First-principles data

Crystal & Space group & System & measured & Method & Average volume per atom [Å^3/atom] \\
\hline
Pb$_3$ZnS$_2$Se$_2$ & R3m & - & - & DFT-PBEsol & 24.3 \\
C$_{10}$H$_8$I$_2$N$_2$Pt & C2/c & under 2 GPa pressure & C10H8I2N2Pt (C2/c) at ambient pressure: volume 13.24 Å³/atom (295 K, diffraction) & r2SCAN+D3(BJ) & 11.5 \\